According to GGA-PBEsol, ordered Ta0.5Nb0.5VO5 [P4] (+0.8% uniaxial strain along [001]) has a ⟨ε_⊥⟩ of -0.156 %. According to WC, cubic BaTiO3 [Pm-3m] (+4.5% uniaxial strain along [001], other dimensions held) has a computed minimum vertical band gap of 1.798 eV. In experiments on unstrained BaTiO3 (Pm-3m), the band gap is 3.41 eV (thermal gap from high-temperature equilibrium conductivity (above 600 C), conductivity minimum vs PO2). At the GGA-PBEsol level, CsTi2CP [P4mm] shows a softest optical mode frequency at q = 0 (negative if unstable) of 55.14 cm⁻¹. According to GGA-PBE, a 2D form of GeGaSbTe4 (remark: doubtful) has an electron affinity (EA) of 5.00 eV. According to GGA-PBEsol, HfO2 [I4/m] has a computed band gap of 3.90 eV. Measurements on HfO2 (phase not stated) find a band gap of 5.68 eV (approximate value). According to RPBE, SrZrPt2Bi2 [R3m] (+2.25% biaxial strain in the (0001) plane) (remark: doubtful) has a DOS within ~0.2 eV of E_F of 0.084 states/eV per atom. At the GGA-PBE level, ordered Mg0.5Zn0.5O [R3m] (+0.8% biaxial strain in the (0001) plane) shows a softest optical mode frequency at q = 0 (negative if unstable) of 120.3 cm⁻¹ and a direction-averaged optical dielectric constant of 3.854. At the PBE0@PBE level, Pb4Zr2Sb2O13 [Imm2] (-1.2% uniaxial strain along [100]) shows a computed minimum vertical band gap of 4.206 eV. According to LDA (VWN), hexagonal silver oxide (+4.5% biaxial strain in the (0001) plane) has a computed band gap of 0.00 eV. Experimentally, unstrained Ag2O (Pn-3m) has a band gap of 1.2 eV. At the GFN1-xTB (tight binding) level, GeSi7C8 [Pm] shows a V/N of 11.4 Å³ per atom. According to PW91, a sheet of Ga2In2SeTe5 (remark: doubtful) has a VBM depth below vacuum of 4.05 eV. According to GGA-PBEsol, Mo5B6 [Cmmm] (-3% biaxial strain in the (001) plane) has a length of lattice vector a of 2.975 Å, a cell parameter along the b axis of 21.61 Å, a lattice constant c of 3.230 Å, a ρ of 8.708 g cm⁻³, an average nearest-neighbor distance ⟨d_NN⟩ of 2.010 Å and a smallest first-neighbour distance of molybdenum of 2.279 Å. According to GGA-PBEsol, PbCdS2O6 [Pm] (+1% uniaxial strain along [001]) has a V/N of 13.5 Å³ per atom. According to GGA-PBE, V4Ni2C [Fd-3m] has a V/N of 11.6 Å³ per atom. According to AM05, ordered HfSn0.5Si0.5O4 [I-4m2] has a computed band gap of 3.57 eV. At the rVV10 level, Ti3Ag [Pm-3n] shows a V/N of 17.1 Å³ per atom. In experiments on Ti3Ag (P4/mmm), the volume is 17.31 Å³/atom (diffraction). According to r²SCAN, Li2MgPb [Fm-3m] has a softest optical mode frequency at q = 0 (negative if unstable) of 127.3 cm⁻¹. At the r²SCAN level, Ga5AlN6 [P3m1] (-2.4% biaxial strain in the (10-10) plane) shows a softest optical mode frequency at q = 0 (negative if unstable) of 79.57 cm⁻¹, a direction-averaged optical dielectric constant of 5.082 and an orientationally averaged refractive index in the long-wavelength limit of 2.254. At the GGA-PBE level, wurtzite indium antimonide shows a length of lattice vector a of 4.674 Å, a lattice constant c of 7.692 Å, a ρ of 5.398 g cm⁻³ and an average nearest-neighbor distance ⟨d_NN⟩ of 2.867 Å. Measurements on InSb (P63mc) find a = 4.571, c = 7.522 Å (nanostructure, X-ray diffraction). Measurements on InSb (cubic, F-43m) find a density of 5.775 g/cm³ (300 K). According to TPSS, HfNbTi2O8 [Cmmm] has a magnetization M of 0.08 μ_B/atom. At the GGA-PBEsol level, VTaSi2 [Cmmm] (on the lattice of HfTaSi2) (remark: doubtful) shows a DOS within ~0.2 eV of E_F of 0.734 states/eV per atom. According to PET-OMat-S (machine-learned potential), FeCoB [Cm] (+1.6% uniaxial strain along [010]) has a V/N of 8.9 Å³ per atom. According to PW91, TiMo2 [Fmmm] (+2% uniaxial strain along [010]) has a DOS within ~0.2 eV of E_F of 1.071 states/eV per atom and a mean Fermi velocity ⟨v_F⟩ of 4.481 10⁵ m/s. At the HSE06 level, YSc2In3N6 [P3m1] shows a computed minimum vertical band gap of 2.624 eV. At the GGA-PBE level, ordered Sc0.6In0.4N [C2/m] shows an average distance from the In site to its 6 nearest neighbors of 2.335 Å. At the GGA-PBE level, titanium aluminide [P-6m2] (-1% biaxial strain in the (0001) plane) shows an out-of-plane strain ε_⊥ for the (0001) orientation of 0.617 %. According to rev-vdW-DF2, Sn2AsBr [Amm2] (-3% uniaxial strain along [100]) has a DOS within ~0.2 eV of E_F of 0.218 states/eV per atom, a mean Fermi velocity ⟨v_F⟩ of 4.632 10⁵ m/s, an E_strained − E_unstrained of 3.124 meV/atom and a σ (uniaxial, tension positive) of -1.057 GPa. According to HSE06, indium phosphide [P6_3mc] (on the lattice of InAs) has a computed band gap of 0.88 eV. Measurements on InP (P63mc) find a band gap of 1.42 eV (nanostructure, 300 K, photoluminescence). According to LDA, AuGaC2O6 [R-3] has a ΔE_f of -1.39 eV/atom. At the GGA-PBE level, Co [Fm-3m] shows a θ_D from the mean sound velocity of 512.5 K. In experiments on it, the Debye temperature is 410 K (cubic). At the GGA-PBEsol level, Ba2RuPbO6 [P4/mmm] shows a V/N of 14.6 Å³ per atom. At the GGA-PBEsol level, vanadium pentoxide [I4/mmm] (on the lattice of Ta2O5) shows a DOS within ~0.2 eV of E_F of 0.403 states/eV per atom.